Relaxed structures from a DFT study of Re on Al's site in AlSb (F-43m)

They can include metastable forms and reference structures, such as a clean host or a free molecule. Learned potentials proposed many of the starting structures, and made any amorphous part.

A periodic cell (Al26ReSb27, charge +4), relaxed in r2SCAN+rVV10 with forces of up to 0.12 eV/Å left:
54
Lattice="9.2372 0 -9.2372 0 9.2372 -9.2372 9.2372 9.2372 0" pbc="T T T"
Sb 10.711 10.725 -17.016
Sb 16.961 16.953 -16.985
Sb 13.859 13.837 -16.919
Al 12.342 9.233 -15.36
Sb 13.859 10.819 -13.852
Sb 10.801 13.841 -13.853
Sb 16.92 13.842 -13.855
Sb 13.857 16.908 -13.852
Sb 10.766 7.707 -13.845
Sb 7.697 10.757 -13.845
Al 6.161 6.159 -12.307
Al 12.318 6.179 -12.328
Al 9.225 9.251 -12.299
Al 12.3 12.32 -12.29
Sb 10.768 4.647 -10.775
Sb 7.688 7.682 -10.782
Sb 13.84 7.699 -10.78
Sb 4.631 10.763 -10.777
Sb 10.771 10.751 -10.771
Sb 7.7 13.817 -10.777
Sb 13.857 13.838 -10.783
Sb 16.994 10.736 -10.709
Sb 10.757 16.958 -10.72
Al 6.136 3.12 -9.177
Al 3.116 6.133 -9.175
Al 9.234 6.195 -9.238
Al 12.302 9.247 -9.231
Al 6.17 9.251 -9.244
Al 9.237 12.308 -9.237
Re 9.233 18.444 -9.24
Sb 7.706 4.644 -7.7
Sb 4.632 7.707 -7.693
Sb 10.782 7.677 -7.693
Sb 7.703 10.751 -7.703
Sb 13.842 10.757 -7.7
Sb 10.77 13.819 -7.7
Al 12.316 6.167 -6.163
Al 9.246 9.249 -6.174
Al 6.182 12.321 -6.176
Al 6.13 0.032 -6.13
Al 3.094 3.094 -6.137
Al 9.18 3.128 -6.12
Al 0.048 6.138 -6.129
Al 6.155 6.18 -6.146
Sb 4.614 4.632 -4.622
Sb 7.71 7.697 -4.627
Sb 10.774 10.754 -4.629
Al 3.109 0.035 -3.106
Al 0.058 3.12 -3.108
Al 6.14 3.103 -3.103
Al 9.197 6.14 -3.099
Al 6.139 9.228 -3.103
Al 3.106 3.131 -0.059
Al 6.125 6.136 -0.055

A periodic cell (Al26ReSb27, charge +4, atomic moments summing to 1.7 μB), relaxed in r2SCAN+rVV10 with forces of up to 0.12 eV/Å left:
54
Lattice="9.2372 0 -9.2372 0 9.2372 -9.2372 9.2372 9.2372 0" pbc="T T T"
Sb 10.722 10.755 -16.997
Sb 13.858 13.83 -16.927
Sb 16.942 16.94 -16.943
Al 12.327 9.248 -15.383
Sb 10.769 7.71 -13.855
Sb 13.859 10.793 -13.852
Sb 10.787 13.829 -13.854
Sb 16.93 13.833 -13.855
Sb 13.857 16.902 -13.853
Sb 7.686 10.77 -13.842
Al 6.163 6.153 -12.311
Al 12.314 6.19 -12.33
Al 15.388 9.241 -12.324
Al 9.219 9.261 -12.309
Al 12.302 12.322 -12.297
Sb 10.778 4.645 -10.782
Sb 7.69 7.674 -10.781
Sb 13.848 7.693 -10.785
Sb 10.77 10.741 -10.77
Sb 4.637 10.772 -10.787
Sb 7.701 13.822 -10.776
Sb 13.854 13.833 -10.779
Sb 10.78 16.939 -10.757
Sb 16.979 10.771 -10.723
Al 6.165 9.261 -9.25
Al 6.138 3.112 -9.167
Al 3.115 6.133 -9.173
Al 9.235 6.191 -9.237
Al 12.312 9.253 -9.227
Al 9.238 12.321 -9.236
Re 9.23 18.426 -9.245
Sb 7.695 4.645 -7.689
Sb 4.628 7.708 -7.692
Sb 10.784 7.669 -7.693
Sb 7.706 10.742 -7.702
Sb 13.837 10.765 -7.689
Sb 10.772 13.824 -7.697
Al 12.314 6.157 -6.158
Al 9.252 9.255 -6.163
Al 6.176 12.323 -6.17
Al 6.125 0.042 -6.127
Al 3.087 3.098 -6.147
Al 9.18 3.11 -6.139
Al 0.051 6.135 -6.129
Al 6.156 6.193 -6.146
Sb 4.613 4.632 -4.624
Sb 7.709 7.696 -4.614
Sb 10.785 10.764 -4.631
Al 3.112 0.042 -3.107
Al 0.061 3.108 -3.097
Al 6.144 3.109 -3.095
Al 9.199 6.135 -3.098
Al 3.097 3.114 -0.063
Al 6.128 6.136 -0.052

A periodic cell (Al26ReSb27, charge +2, atomic moments summing to 1.7 μB), relaxed in r2SCAN+rVV10 with forces of up to 0.11 eV/Å left:
54
Lattice="9.2372 0 -9.2372 0 9.2372 -9.2372 9.2372 9.2372 0" pbc="T T T"
Sb 10.709 10.733 -17.009
Sb 13.846 13.846 -16.915
Sb 16.923 16.937 -16.923
Sb 13.856 10.815 -13.855
Sb 10.798 13.849 -13.862
Sb 13.855 16.907 -13.856
Sb 10.783 7.712 -13.84
Sb 7.707 10.776 -13.834
Sb 16.915 13.848 -13.847
Al 6.177 6.172 -12.296
Al 9.244 9.238 -12.3
Al 12.301 12.306 -12.3
Sb 10.776 4.647 -10.776
Sb 7.704 7.714 -10.769
Sb 13.84 7.709 -10.783
Sb 4.644 10.777 -10.77
Sb 10.773 10.775 -10.766
Sb 7.706 13.844 -10.769
Sb 13.865 13.847 -10.795
Sb 10.796 16.938 -10.782
Sb 16.992 10.747 -10.712
Al 6.139 3.108 -9.172
Al 3.121 6.13 -9.176
Al 9.236 6.177 -9.238
Al 6.173 9.238 -9.23
Al 12.303 9.234 -9.241
Al 9.236 12.301 -9.236
Re 9.23 18.392 -9.244
Sb 7.7 4.647 -7.696
Sb 4.636 7.712 -7.689
Sb 10.768 7.711 -7.705
Sb 7.706 10.775 -7.699
Sb 13.832 10.774 -7.703
Sb 10.768 13.842 -7.705
Al 3.078 3.088 -6.156
Al 12.297 6.171 -6.177
Al 9.233 9.233 -6.171
Al 6.173 12.307 -6.172
Al 6.123 0.068 -6.12
Al 9.185 3.106 -6.14
Al 0.055 6.132 -6.117
Al 6.145 6.156 -6.14
Al 3.097 9.219 -6.14
Sb 4.616 4.606 -4.619
Sb 7.693 7.71 -4.631
Sb 10.768 10.773 -4.638
Al 3.118 0.069 -3.114
Al 0.057 3.106 -3.095
Al 6.16 3.092 -3.082
Al 9.189 6.134 -3.114
Al 3.093 6.157 -3.094
Al 6.14 9.218 -3.096
Al 3.098 3.106 -0.06
Al 6.12 6.131 -0.054

A periodic cell (Al26ReSb27), relaxed in r2SCAN+rVV10 with forces of up to 0.13 eV/Å left:
54
Lattice="9.2372 0 -9.2372 0 9.2372 -9.2372 9.2372 9.2372 0" pbc="T T T"
Sb 10.723 10.728 -16.989
Sb 16.956 16.947 -16.975
Sb 13.844 13.843 -16.942
Sb 10.774 7.699 -13.869
Sb 7.687 10.771 -13.861
Sb 13.85 10.791 -13.863
Sb 10.769 13.844 -13.867
Sb 16.926 13.841 -13.859
Sb 13.843 16.926 -13.863
Al 9.229 9.227 -12.327
Al 15.384 9.237 -12.323
Al 12.303 12.309 -12.319
Al 15.389 15.387 -12.322
Sb 10.775 4.623 -10.789
Sb 7.691 7.69 -10.785
Sb 13.841 7.697 -10.789
Sb 4.618 10.771 -10.787
Sb 10.764 10.767 -10.785
Sb 7.687 13.841 -10.787
Sb 13.852 13.841 -10.785
Sb 10.734 16.947 -10.752
Sb 16.97 10.73 -10.74
Al 9.229 6.149 -9.245
Al 6.151 9.227 -9.246
Al 12.306 9.23 -9.243
Al 9.229 12.307 -9.244
Al 15.391 12.307 -9.226
Al 12.314 15.382 -9.229
Re 9.225 18.435 -9.246
Sb 7.685 4.623 -7.7
Sb 4.61 7.697 -7.703
Sb 10.765 7.691 -7.707
Sb 7.69 10.765 -7.708
Sb 13.839 10.774 -7.702
Sb 10.769 13.843 -7.704
Al 9.216 3.068 -6.172
Al 12.304 6.149 -6.169
Al 6.146 6.158 -6.162
Al 3.074 9.241 -6.167
Al 9.229 9.228 -6.164
Al 15.385 9.243 -6.166
Al 6.156 12.309 -6.171
Al 12.306 12.311 -6.162
Al 9.243 15.382 -6.159
Sb 4.608 4.614 -4.629
Sb 7.682 7.698 -4.626
Sb 10.768 10.771 -4.63
Al 6.148 3.074 -3.091
Al 9.214 6.144 -3.095
Al 3.073 6.158 -3.093
Al 12.306 9.244 -3.084
Al 9.245 12.307 -3.08
Al 3.067 3.067 -0.023
Al 6.141 6.145 -0.025

A periodic cell (Al26ReSb27, atomic moments summing to 1.5 μB), relaxed in r2SCAN+rVV10 with forces of up to 0.13 eV/Å left:
54
Lattice="9.2372 0 -9.2372 0 9.2372 -9.2372 9.2372 9.2372 0" pbc="T T T"
Sb 17.001 16.983 -17.009
Sb 10.826 10.712 -16.87
Sb 13.859 13.869 -16.933
Al 9.253 6.178 -15.392
Al 9.241 12.31 -15.376
Sb 13.856 10.805 -13.855
Sb 16.928 13.868 -13.857
Sb 13.857 16.946 -13.855
Sb 10.787 7.694 -13.833
Sb 7.705 10.773 -13.841
Sb 10.786 13.869 -13.849
Al 12.305 6.133 -12.3
Al 6.156 6.165 -12.31
Al 9.244 9.233 -12.301
Al 12.314 12.321 -12.308
Sb 10.769 4.589 -10.763
Sb 7.704 7.691 -10.765
Sb 13.837 7.691 -10.781
Sb 16.895 10.685 -10.836
Sb 4.627 10.779 -10.784
Sb 10.776 10.787 -10.766
Sb 7.694 13.864 -10.788
Sb 13.856 13.861 -10.771
Sb 10.7 16.987 -10.711
Re 9.242 0.116 -9.23
Al 9.241 6.145 -9.232
Al 3.07 6.176 -9.225
Al 6.161 9.238 -9.238
Al 12.315 9.238 -9.235
Al 3.09 12.298 -9.227
Al 9.235 12.333 -9.238
Al 15.395 12.29 -9.239
Sb 7.707 4.59 -7.706
Sb 4.636 7.693 -7.694
Sb 10.774 7.698 -7.7
Sb 7.697 10.789 -7.706
Sb 13.847 10.779 -7.689
Sb 10.776 13.866 -7.692
Al 6.177 0.01 -6.169
Al 3.076 3.089 -6.154
Al 6.165 6.132 -6.174
Al 12.318 6.165 -6.158
Al 9.227 9.236 -6.169
Al 6.16 12.323 -6.163
Al 3.132 9.209 -6.105
Sb 4.617 4.624 -4.616
Sb 7.687 7.69 -4.642
Sb 10.773 10.774 -4.635
Al 3.061 0.009 -3.068
Al 6.16 3.083 -3.084
Al 9.223 6.174 -3.083
Al 6.102 9.204 -3.136
Al 9.241 12.304 -3.091
Al 6.163 6.17 -0.013

A periodic cell (Al26ReSb27, charge -2), relaxed in r2SCAN+rVV10 with forces of up to 0.14 eV/Å left:
54
Lattice="9.2372 0 -9.2372 0 9.2372 -9.2372 9.2372 9.2372 0" pbc="T T T"
Re 9.368 9.487 -18.354
Al 12.345 12.321 -18.434
Al 15.45 15.455 -18.444
Sb 17.084 17.077 -17.107
Sb 13.884 13.899 -16.933
Sb 10.931 10.803 -16.766
Al 9.269 12.323 -15.36
Al 15.387 12.331 -15.388
Al 12.334 15.401 -15.379
Al 18.428 15.448 -15.445
Al 15.45 18.437 -15.448
Sb 7.693 10.78 -13.862
Sb 16.949 13.861 -13.857
Sb 10.77 7.676 -13.846
Sb 13.866 10.79 -13.842
Sb 10.782 13.897 -13.83
Sb 13.864 16.973 -13.848
Al 12.295 6.138 -12.291
Al 9.238 9.239 -12.319
Al 15.384 9.252 -12.333
Al 6.156 12.307 -12.312
Al 12.322 12.331 -12.322
Al 18.424 12.258 -12.293
Al 15.385 15.384 -12.326
Al 9.268 15.451 -12.272
Al 12.263 18.438 -12.264
Sb 10.766 4.573 -10.766
Sb 7.697 7.688 -10.774
Sb 13.862 7.688 -10.787
Sb 16.969 10.608 -10.751
Sb 4.606 10.778 -10.775
Sb 10.776 10.788 -10.774
Sb 7.686 13.876 -10.791
Sb 13.856 13.862 -10.76
Sb 10.603 17.072 -10.639
Al 15.423 12.256 -9.29
Al 12.261 15.448 -9.282
Al 9.244 6.139 -9.23
Al 6.153 9.24 -9.232
Al 12.333 9.239 -9.241
Al 9.235 12.348 -9.239
Sb 7.706 4.574 -7.709
Sb 4.623 7.677 -7.703
Sb 10.783 7.7 -7.694
Sb 7.7 10.789 -7.695
Sb 13.866 10.783 -7.689
Sb 10.782 13.879 -7.689
Al 6.173 6.133 -6.18
Al 12.311 12.317 -6.166
Al 3.137 9.186 -6.094
Al 9.235 9.237 -6.142
Sb 4.611 4.622 -4.616
Sb 7.685 7.684 -4.619
Sb 10.787 10.784 -4.612

A periodic cell (Al26ReSb27, charge -2, atomic moments summing to 1.3 μB), relaxed in r2SCAN+rVV10 with forces of up to 0.13 eV/Å left:
54
Lattice="9.2372 0 -9.2372 0 9.2372 -9.2372 9.2372 9.2372 0" pbc="T T T"
Al 12.306 12.322 -18.427
Sb 17.06 16.951 -17.049
Sb 10.771 10.766 -16.929
Sb 13.863 13.877 -16.926
Al 15.464 18.432 -15.461
Al 12.302 9.26 -15.404
Al 9.279 12.327 -15.4
Al 15.379 12.319 -15.379
Al 12.337 15.408 -15.376
Sb 10.778 7.684 -13.872
Sb 7.704 10.783 -13.88
Sb 13.859 10.757 -13.853
Sb 16.923 13.877 -13.859
Sb 13.856 16.998 -13.855
Sb 10.79 13.874 -13.849
Al 12.313 6.16 -12.307
Al 9.241 9.235 -12.338
Al 15.413 9.258 -12.302
Al 6.152 12.286 -12.319
Al 12.335 12.318 -12.33
Al 18.431 12.324 -12.31
Al 9.259 15.391 -12.286
Al 15.376 15.41 -12.333
Al 12.246 18.432 -12.251
Sb 10.777 4.608 -10.776
Sb 7.692 7.708 -10.78
Sb 13.877 7.687 -10.775
Sb 4.589 10.78 -10.769
Sb 10.787 10.772 -10.786
Sb 16.946 10.758 -10.776
Sb 7.686 13.834 -10.789
Sb 13.852 13.878 -10.783
Sb 10.652 16.951 -10.661
Al 15.407 12.319 -9.283
Al 12.28 15.395 -9.257
Re 9.24 0.084 -9.233
Al 9.236 6.155 -9.238
Al 6.134 9.235 -9.233
Al 12.338 9.234 -9.239
Al 9.237 12.31 -9.237
Al 6.196 15.396 -9.213
Sb 7.695 4.611 -7.699
Sb 4.597 7.688 -7.696
Sb 10.781 7.704 -7.691
Sb 7.687 10.772 -7.688
Sb 13.884 10.78 -7.706
Sb 10.789 13.833 -7.684
Al 6.161 6.16 -6.164
Al 12.323 12.284 -6.154
Al 9.218 15.39 -6.188
Al 9.234 9.235 -6.136
Sb 4.617 4.609 -4.618
Sb 7.697 7.685 -4.601
Sb 10.77 10.783 -4.594

A periodic cell (Al26ReSb27, charge -4), relaxed in r2SCAN+rVV10 with forces of up to 0.16 eV/Å left:
54
Lattice="9.2372 0 -9.2372 0 9.2372 -9.2372 9.2372 9.2372 0" pbc="T T T"
Al 12.293 12.286 -18.417
Al 15.507 15.459 -18.392
Sb 17.147 17.155 -17.142
Sb 13.882 13.881 -16.949
Sb 10.934 10.749 -16.766
Al 18.389 15.442 -15.518
Al 15.472 18.458 -15.481
Al 9.306 12.304 -15.406
Al 15.382 12.328 -15.372
Al 12.341 15.386 -15.393
Sb 10.771 7.628 -13.888
Sb 7.708 10.797 -13.869
Sb 16.918 13.922 -13.874
Sb 13.859 17.004 -13.875
Sb 13.888 10.761 -13.835
Sb 10.792 13.891 -13.839
Al 9.259 9.228 -12.352
Al 12.283 6.125 -12.296
Al 6.179 12.314 -12.303
Al 12.355 12.329 -12.339
Al 18.368 12.287 -12.343
Al 15.387 15.419 -12.334
Al 9.328 15.464 -12.233
Sb 10.754 4.536 -10.791
Sb 13.868 7.64 -10.773
Sb 7.708 7.719 -10.774
Sb 16.919 10.662 -10.841
Sb 4.609 10.794 -10.777
Sb 10.802 10.783 -10.806
Sb 7.704 13.903 -10.788
Sb 13.854 13.916 -10.79
Sb 10.589 17.153 -10.601
Al 15.411 12.276 -9.365
Al 9.232 6.108 -9.258
Al 12.342 9.223 -9.267
Al 9.235 12.325 -9.258
Al 12.204 15.445 -9.333
Re 9.321 0.382 -9.179
Al 6.136 9.234 -9.226
Sb 7.702 4.538 -7.734
Sb 4.592 7.639 -7.717
Sb 10.774 7.685 -7.72
Sb 7.684 10.79 -7.69
Sb 13.87 10.796 -7.728
Sb 10.78 13.873 -7.71
Al 6.187 6.127 -6.214
Al 9.224 9.228 -6.155
Al 12.316 12.313 -6.185
Al 3.154 9.158 -6.084
Sb 4.625 4.623 -4.629
Sb 7.712 7.645 -4.631
Sb 10.769 10.798 -4.635
Al 6.154 9.191 -3.099
Al 12.249 9.221 -3.032

A periodic cell (Al26ReSb27, charge -3, atomic moments summing to 0.6 μB), relaxed in r2SCAN+rVV10 with forces of up to 0.13 eV/Å left:
54
Lattice="9.2372 0 -9.2372 0 9.2372 -9.2372 9.2372 9.2372 0" pbc="T T T"
Al 12.322 12.318 -18.416
Al 15.474 15.453 -18.413
Sb 17.132 17.077 -17.118
Sb 13.882 13.897 -16.932
Sb 10.921 10.801 -16.774
Al 18.407 15.428 -15.461
Al 15.473 18.422 -15.473
Al 9.286 12.324 -15.38
Al 15.378 12.332 -15.373
Al 12.343 15.397 -15.372
Sb 10.765 7.657 -13.863
Sb 7.7 10.783 -13.874
Sb 13.862 16.997 -13.852
Sb 13.875 10.768 -13.836
Sb 10.787 13.895 -13.831
Sb 16.932 13.878 -13.85
Al 12.291 6.139 -12.288
Al 9.247 9.239 -12.333
Al 15.404 9.249 -12.313
Al 6.163 12.296 -12.306
Al 12.339 12.33 -12.331
Al 18.396 12.275 -12.296
Al 15.38 15.399 -12.327
Al 9.295 15.447 -12.25
Al 12.24 18.425 -12.245
Sb 10.761 4.57 -10.769
Sb 7.697 7.709 -10.771
Sb 13.874 7.674 -10.778
Sb 16.963 10.649 -10.766
Sb 4.594 10.783 -10.77
Sb 10.786 10.787 -10.78
Sb 7.687 13.877 -10.788
Sb 13.858 13.877 -10.771
Sb 10.588 17.076 -10.601
Al 15.424 12.27 -9.321
Al 12.241 15.434 -9.304
Al 9.239 6.139 -9.234
Al 6.137 9.241 -9.223
Al 12.341 9.234 -9.243
Al 9.236 12.343 -9.238
Re 9.35 0.287 -9.133
Sb 7.702 4.571 -7.713
Sb 4.605 7.66 -7.707
Sb 10.783 7.697 -7.692
Sb 7.693 10.787 -7.687
Sb 13.879 10.787 -7.7
Sb 10.788 13.87 -7.685
Al 6.175 6.134 -6.183
Al 12.316 12.305 -6.162
Al 3.125 9.191 -6.103
Al 9.232 9.234 -6.134
Sb 4.619 4.616 -4.608
Sb 7.694 7.67 -4.607
Sb 10.776 10.789 -4.6

A periodic cell (Al26ReSb27, charge -1, atomic moments summing to 2.2 μB), relaxed in r2SCAN+rVV10 with forces of up to 0.14 eV/Å left:
54
Lattice="9.2372 0 -9.2372 0 9.2372 -9.2372 9.2372 9.2372 0" pbc="T T T"
Sb 17.042 16.893 -17.032
Sb 10.774 10.786 -16.915
Sb 13.848 13.868 -16.925
Al 15.459 18.432 -15.459
Al 12.305 9.254 -15.402
Al 15.379 12.313 -15.39
Sb 10.78 7.688 -13.868
Sb 7.701 10.773 -13.88
Sb 13.848 10.766 -13.861
Sb 10.789 13.872 -13.855
Sb 16.913 13.873 -13.864
Sb 13.851 16.982 -13.859
Al 12.316 6.158 -12.31
Al 9.237 9.232 -12.335
Al 15.395 9.253 -12.32
Al 6.141 12.281 -12.332
Al 12.323 12.314 -12.328
Al 18.456 12.341 -12.33
Al 9.225 15.373 -12.31
Al 15.378 15.412 -12.33
Al 12.246 18.433 -12.258
Sb 10.766 4.622 -10.775
Sb 7.689 7.708 -10.784
Sb 13.872 7.691 -10.778
Sb 4.588 10.773 -10.775
Sb 10.78 10.769 -10.79
Sb 16.928 10.788 -10.811
Sb 7.679 13.819 -10.795
Sb 13.851 13.87 -10.791
Sb 10.667 16.897 -10.68
Al 15.394 12.325 -9.264
Re 9.227 0.072 -9.243
Al 12.306 3.089 -9.218
Al 9.229 6.165 -9.239
Al 6.135 9.233 -9.239
Al 12.329 9.235 -9.244
Al 9.232 12.302 -9.242
Al 6.172 15.372 -9.238
Al 12.294 15.372 -9.233
Sb 7.69 4.62 -7.705
Sb 4.598 7.69 -7.699
Sb 10.771 7.712 -7.7
Sb 7.681 10.77 -7.697
Sb 13.88 10.77 -7.707
Sb 10.785 13.814 -7.685
Al 9.248 3.102 -6.155
Al 6.15 6.156 -6.164
Al 12.322 6.176 -6.152
Al 12.324 12.275 -6.151
Al 9.247 15.371 -6.166
Al 9.225 9.235 -6.146
Sb 4.609 4.608 -4.623
Sb 7.687 7.687 -4.612
Sb 10.765 10.771 -4.599

A periodic cell (Al26ReSb27, charge +1, atomic moments summing to 0.8 μB), relaxed in r2SCAN+rVV10 with forces of up to 0.11 eV/Å left:
54
Lattice="9.2372 0 -9.2372 0 9.2372 -9.2372 9.2372 9.2372 0" pbc="T T T"
Sb 10.714 10.732 -16.989
Sb 16.935 16.942 -16.951
Sb 13.84 13.843 -16.931
Sb 13.855 10.801 -13.855
Sb 16.92 13.85 -13.853
Sb 10.795 13.852 -13.855
Sb 13.857 16.915 -13.857
Sb 10.781 7.711 -13.844
Sb 7.704 10.778 -13.839
Al 6.17 6.164 -12.3
Al 9.242 9.239 -12.302
Al 12.314 12.311 -12.302
Sb 10.778 4.638 -10.777
Sb 7.7 7.71 -10.768
Sb 13.851 7.71 -10.781
Sb 4.633 10.783 -10.777
Sb 10.779 10.778 -10.766
Sb 7.701 13.846 -10.772
Sb 13.87 13.844 -10.779
Sb 10.78 16.949 -10.757
Sb 16.996 10.739 -10.729
Al 6.165 3.084 -9.201
Al 3.106 6.141 -9.201
Al 9.237 6.169 -9.237
Al 6.159 9.237 -9.235
Al 12.315 9.237 -9.237
Al 9.235 12.307 -9.235
Re 9.231 18.411 -9.239
Sb 7.7 4.638 -7.693
Sb 4.627 7.708 -7.689
Sb 10.772 7.711 -7.704
Sb 7.691 10.779 -7.703
Sb 13.843 10.782 -7.698
Sb 10.774 13.845 -7.702
Al 3.08 3.089 -6.15
Al 12.305 6.164 -6.174
Al 9.23 9.239 -6.17
Al 6.159 12.313 -6.168
Al 6.141 0.043 -6.138
Al 9.204 3.094 -6.144
Al 0.041 6.144 -6.134
Al 6.153 6.161 -6.149
Al 3.083 9.232 -6.15
Sb 4.616 4.626 -4.615
Sb 7.694 7.71 -4.627
Sb 10.772 10.775 -4.636
Al 3.1 0.043 -3.098
Al 0.042 3.095 -3.092
Al 6.159 3.09 -3.085
Al 9.203 6.146 -3.098
Al 3.086 6.165 -3.082
Al 6.154 9.233 -3.088
Al 3.072 3.081 -0.033
Al 6.131 6.137 -0.03

A periodic cell (Al26ReSb27, charge +1, atomic moments summing to 2.3 μB), relaxed in r2SCAN+rVV10 with forces of up to 0.11 eV/Å left:
54
Lattice="9.2372 0 -9.2372 0 9.2372 -9.2372 9.2372 9.2372 0" pbc="T T T"
Sb 16.944 16.967 -16.962
Sb 10.818 10.7 -16.89
Sb 13.854 13.866 -16.921
Al 9.238 12.314 -15.377
Sb 13.855 10.822 -13.855
Sb 10.793 13.867 -13.853
Sb 16.927 13.866 -13.854
Sb 10.789 7.699 -13.83
Sb 7.712 10.781 -13.834
Sb 13.861 16.929 -13.848
Al 6.171 6.167 -12.3
Al 9.244 9.233 -12.299
Al 6.165 12.326 -12.309
Al 12.309 12.323 -12.302
Sb 10.768 4.595 -10.766
Sb 7.71 7.697 -10.762
Sb 13.827 7.695 -10.791
Sb 16.893 10.683 -10.823
Sb 4.64 10.781 -10.762
Sb 10.771 10.789 -10.771
Sb 7.702 13.868 -10.774
Sb 13.862 13.861 -10.777
Sb 10.752 16.966 -10.765
Re 9.239 0.049 -9.236
Al 6.153 3.069 -9.217
Al 9.237 6.144 -9.236
Al 3.097 6.17 -9.2
Al 6.174 9.234 -9.229
Al 12.3 9.232 -9.245
Al 3.092 12.313 -9.241
Al 9.235 12.323 -9.239
Sb 7.711 4.594 -7.701
Sb 4.645 7.699 -7.684
Sb 10.765 7.696 -7.71
Sb 7.702 10.789 -7.702
Sb 13.831 10.777 -7.706
Sb 10.769 13.866 -7.703
Al 3.074 3.094 -6.163
Al 6.16 6.125 -6.163
Al 12.308 6.173 -6.165
Al 9.229 9.232 -6.176
Al 6.168 12.323 -6.167
Al 6.144 0.062 -6.138
Al 0.033 6.171 -6.14
Al 3.141 9.207 -6.095
Sb 4.619 4.603 -4.615
Sb 7.685 7.694 -4.649
Sb 10.766 10.778 -4.643
Al 3.097 0.063 -3.094
Al 3.072 6.126 -3.075
Al 9.207 6.164 -3.104
Al 6.091 9.198 -3.148
Al 9.25 12.31 -3.091
Al 6.134 6.163 -0.035

A periodic cell (Al26ReSb27, charge -1, atomic moments summing to 0.8 μB), relaxed in r2SCAN+rVV10 with forces of up to 0.11 eV/Å left:
54
Lattice="9.2372 0 -9.2372 0 9.2372 -9.2372 9.2372 9.2372 0" pbc="T T T"
Al 12.243 12.247 -18.399
Al 15.433 15.434 -18.38
Sb 10.58 10.589 -17.149
Sb 17.054 17.079 -17.077
Sb 13.857 13.823 -16.947
Al 12.256 9.361 -15.461
Al 9.322 12.239 -15.488
Al 15.402 12.319 -15.362
Al 12.349 15.379 -15.386
Al 18.453 15.446 -15.436
Sb 10.796 7.738 -13.875
Sb 7.715 10.817 -13.863
Sb 10.793 13.805 -13.893
Sb 13.907 10.728 -13.822
Sb 16.964 13.857 -13.834
Sb 13.864 16.961 -13.847
Al 6.167 6.162 -12.31
Al 12.339 6.208 -12.301
Al 9.241 9.251 -12.322
Al 12.364 12.315 -12.325
Al 9.366 15.41 -12.307
Al 9.22 3.021 -12.241
Al 15.557 9.386 -12.156
Sb 10.81 4.626 -10.765
Sb 7.712 7.708 -10.766
Sb 4.618 10.809 -10.764
Sb 10.794 10.79 -10.773
Sb 7.755 13.926 -10.752
Sb 13.877 13.859 -10.752
Sb 13.925 7.747 -10.733
Sb 10.625 17.053 -10.672
Sb 17.258 10.628 -10.443
Al 6.226 3.025 -9.25
Al 12.276 15.444 -9.257
Al 9.248 6.15 -9.228
Al 6.157 9.248 -9.233
Al 12.344 9.27 -9.199
Al 9.279 12.341 -9.203
Sb 7.71 4.626 -7.666
Sb 4.603 7.734 -7.679
Sb 10.795 7.698 -7.681
Sb 7.713 10.786 -7.685
Sb 13.866 10.825 -7.675
Sb 10.8 13.892 -7.673
Al 6.194 0.014 -6.203
Al 3.098 3.123 -6.133
Al 6.174 6.204 -6.134
Al 9.278 9.263 -6.125
Sb 4.637 4.665 -4.597
Sb 10.797 10.822 -4.602
Sb 7.752 7.729 -4.541
Al 6.176 3.124 -3.063
Al 3.029 0.007 -3.038
Re 7.813 7.821 -1.405
